Computed values

rock-salt CdO | DFT (PBEsol) (remark: without LO-TO splitting) | highest optical phonon frequency at Γ 259 cm-1 [measured: highest zone-centre phonon 262 cm⁻¹ (rocksalt, infrared measurements)]
rhombohedral C7Hf3Si4 (R3m), lattice parameters set to Ti3Si4C7 values | r2SCAN meta-GGA (remark: without LO-TO splitting) | highest optical phonon frequency at Γ 974 cm-1
trigonal ClI2Rb3 (P-3m1) | DFT (PBEsol) (remark: without LO-TO splitting) | highest optical phonon frequency at Γ 121 cm-1
orthorhombic AgAl2Cu (Pmmm) | DFT (PBEsol) (remark: without LO-TO splitting) | highest optical phonon frequency at Γ 253 cm-1
rhombohedral AsCNaO (R-3) | SevenNet-0 (machine-learned potential) (remark: without LO-TO splitting) | highest optical phonon frequency at Γ 843 cm-1
SbSO (I4/mmm), +2% uniaxial strain along [110] | r2SCAN meta-GGA (remark: without LO-TO splitting) | highest optical phonon frequency at Γ 521 cm-1
AlSiCN (P3m1), at 4 GPa | DFT (PBEsol) (remark: without LO-TO splitting) | highest optical phonon frequency at Γ 811 cm-1
monoclinic HfNiS4Zr (Cm), +2% biaxial strain parallel to (001), zero out-of-plane strain | DFT (PBEsol) (remark: without LO-TO splitting) | highest optical phonon frequency at Γ 373 cm-1
tetragonal InMg (P4/mmm) | HISS (remark: without LO-TO splitting) | highest optical phonon frequency at Γ 202 cm-1
orthorhombic Ca2HfOS3 (Immm) | DFT (PBEsol) (remark: without LO-TO splitting) | highest optical phonon frequency at Γ 542 cm-1
tetragonal BiNY2 (P4/nmm), +2% biaxial strain parallel to (110), zero out-of-plane strain | PET-OMAD-S (machine-learned potential) (remark: without LO-TO splitting) | highest optical phonon frequency at Γ 491 cm-1
Sc2HfN3 (P-3m1) | HSE06 hybrid DFT (remark: without LO-TO splitting) | highest optical phonon frequency at Γ 576 cm-1
InBr2I (P-1), at 2 GPa | r2SCAN+D3(BJ) (remark: without LO-TO splitting) | highest optical phonon frequency at Γ 252 cm-1
rhombohedral In4NPSb2 (R3m) | PET-OMAD-S (machine-learned potential) (remark: without LO-TO splitting) | highest optical phonon frequency at Γ 499 cm-1
antiperovskite InLa3O | HSE06 hybrid DFT (remark: without LO-TO splitting) | highest optical phonon frequency at Γ 339 cm-1
2H-WSe2 (P63/mmc), at 1.5 GPa | rev-vdW-DF2 (remark: without LO-TO splitting) | highest optical phonon frequency at Γ 303 cm-1 [measured: WSe2 (P63/mmc) at ambient pressure: highest zone-centre phonon 310 cm⁻¹ (resonant Raman scattering)]